DFT results

| Formula | Symmetry | System | measured | Functional | Remark | Result |
|---|---|---|---|---|---|---|
| tetragonal SrLi4N2 | I4_1/amd, tetragonal | - | - | GGA-PBEsol | - | calculated E_gap 1.00 eV |
| cubic Al12W | Im-3, cubic | - | - | GGA-PBEsol | - | density of states within about 0.4 eV of the Fermi energy 0.317 states/eV per atom |
| ilmenite-type zinc metastannate (0001) | - | 9.5 Å film | - | PBE+D3 | - | E_surf 0.88 J/m2 |
| triclinic vanadyl arsenate | P-1, triclinic | - | VAsO5 (P21/c): volume = 11.92 Å³/atom (298 K, diffraction) | MACE-MPA-0+D3(BJ) (machine-learned potential) | doubtful: it relaxed to a cell whose proportions differ from the given one's by over 8% | average volume per atom 16.0 Å^3/atom |
| monoclinic SnGe4STe4 | Cm, monoclinic | neutral V_Te (site 1 of 4), 30-atom cell | - | GGA-PBE | - | average nearest-neighbor outward relaxation at the defect site -0.151 Å; maximum atomic displacement in the host lattice 0.706 Å |
| trigonal Al2SeS | P-3m1, trigonal | free-standing 2D crystal, 2 layers | - | PBE+D3(BJ) | - | ionisation energy 5.81 eV |
| orthorhombic GeSiO4 (100) | Pmn2_1, orthorhombic | 8.3 Å film | - | HSE06@PBE | - | calculated lowest direct bandgap 2.990 eV |
| tetragonal AuCo | P4/mmm, tetragonal | - | - | PET-OMat-S (machine-learned potential) | - | Hill-averaged shear modulus G_H 47.56 GPa; Hill Young's modulus E_H 129.2 GPa; mixing energy relative to Au and Co in the Fm-3m structure 245.7 meV atom⁻¹; Voigt-Reuss-Hill Poisson ratio ν_VRH 0.358; longitudinal wave velocity of the polycrystalline aggregate 3.845 km/s; S-wave velocity of the polycrystalline material 1.806 km/s |
| orthorhombic Sn2SSe (100) | Pmn2_1, orthorhombic | 8.2 Å film | - | GGA-PBE | - | ⟨d_NN⟩ 2.631 Å; extent of the slab's atomic coordinates along the surface normal 6.407 Å; shortest interatomic distance d_min 2.512 Å |
| monoclinic In3Se2S | Cm, monoclinic | free-standing 2D crystal, 2 layers | - | HSE06@PBE | - | calculated E_gap 1.82 eV |
| orthorhombic PtTiSi2 (100) | Pmn2_1, orthorhombic | 7.1 Å film | - | GGA-PBEsol | - | ⟨d_NN⟩ 2.458 Å; extent of the slab's atomic coordinates along the surface normal 5.428 Å; shortest interatomic distance d_min 2.353 Å |
| orthorhombic antimony sulfobromide | Pnma, orthorhombic | As_S, 1 in 8 | - | PBE+D3 | doubtful: it includes the strain energy of another functional's geometry | substitution energy E_sub 1.65 eV |
| indium nitride (10-10) | - | 6.2 Å film | - | GGA-PBE | - | ionisation energy 5.20 eV |
| Sr4H7F | P-43m | - | - | PBE+D3(BJ) | - | CBM effective mass 0.56 mₑ |
| trigonal Pt2SnS6 | P-31m, trigonal | free-standing 2D crystal, 2 layers | - | HSE06@PBE | - | ionisation energy 6.82 eV |
| tetragonal NbTa2K3O9 | P4/mmm, tetragonal | F_O (site 2 of 4), 1 in 36 | - | revPBE | - | substitution energy E_sub -0.91 eV |
| InGaN2 | P3m1 | - | - | GGA-PBEsol | - | lattice parameter a 3.351 Å; c 5.493 Å; ρ 6.608 g/cm^3; ⟨d_NN⟩ 1.993 Å; shortest interatomic distance d_min 1.925 Å |
| monoclinic MoTi3Si2C6 | C2, monoclinic | - | - | r²SCAN+SOC | doubtful: the average over energy may be far from the value at the Fermi level itself, and can even change the other way | density of states within about 0.4 eV of the Fermi energy 0.433 states/eV per atom |
| monoclinic NbHf5C6 | C2/m, monoclinic | - | - | MACE-MPA-0 (machine-learned potential) | - | average volume per atom 12.4 Å^3/atom |
| orthorhombic MoWSi4 (010) | Cmmm, orthorhombic | 3.9 Å film | - | GGA-PBEsol | - | ⟨d_NN⟩ 2.493 Å; extent of the slab's atomic coordinates along the surface normal 2.453 Å; shortest interatomic distance d_min 2.453 Å |
| monoclinic Nb3TaP4 | C2, monoclinic | neutral P_Ta, 32-atom cell, from the pure elements | - | vdW-DF-C09 | doubtful: it includes the strain energy of another functional's geometry | defect formation enthalpy ΔH_f 4.19 eV |
| orthorhombic Ti2HfN3 | Immm, orthorhombic | - | - | PET-MAD-S 1.6 (machine-learned potential) | without LO-TO splitting | top zone-centre optical mode 561 cm-1 |
| Cu2Sb-type MnAlGe | P4/nmm | - | ordered moment = 1.4 μB (powder, for Mn, neutron diffraction) | r²SCAN | - | density of states within about 0.4 eV of the Fermi energy 0.357 states/eV per atom; DOS spin polarization near E_F 31.00 %; highest spin magnetic moment among all atomic sites 2.593 μ_B |
| bismuth chloride | - | free-standing 2D crystal | - | HSE06@PBE | - | calculated E_gap 4.29 eV |
| cubic Rb3Cs (110) | Fm-3m, cubic | 4.0 Å film | - | PET-OMAD-S (machine-learned potential) | - | E_surf 0.07 J/m2 |
| orthorhombic CuLiO | Cmme, orthorhombic | neutral V_O, 24-atom cell, from the pure elements | - | GGA-PBE | - | defect formation enthalpy ΔH_f 3.96 eV |
| 18R-zinc sulfide | R3m, rhombohedral | - | a = 3.822, c = 46.79 Å (SiC-type polytype, c = 46.79 A) | GGA-PBEsol | - | lattice parameter a 3.789 Å; c 55.77 Å |
| triclinic Ga5Sb2P2As | P1, triclinic | - | - | GGA-PBE | - | ρ 4.897 g/cm^3; ⟨d_NN⟩ 2.461 Å; lattice parameter a 5.832 Å; unit-cell edge length b 7.115 Å; c 7.151 Å; average distance from P to its 4 nearest neighbors 2.413 Å |
| orthorhombic Bi2SrBa3 (100) | Immm, orthorhombic | 8.0 Å film | - | GGA-PBEsol | - | density of states within about 0.2 eV of the Fermi energy 0.480 states/eV per atom |
| MgSO4 | Cmcm | neutral O vacancy (3-fold site), 36-atom cell | - | GGA-PBEsol | - | calculated max. energy gap near E_F 4.773 eV; calculated electronic gap between occupied and empty levels 4.773 eV |
| CaNiZnP2 | I-4m2 | Ag substituting for Ni, 1 in 5 | - | GGA-PBE | doubtful: it includes the strain energy of another functional's geometry | substitution energy E_sub 0.90 eV |
| InGaAsSb | R3m | Hg substituting for In, 1 in 7 | - | GGA-PBE | - | lattice parameter a 4.376 Å; c 21.59 Å; average distance from the dopant site to its 4 nearest neighbors 2.716 Å; lattice volume change on a per-atom basis -0.160 % |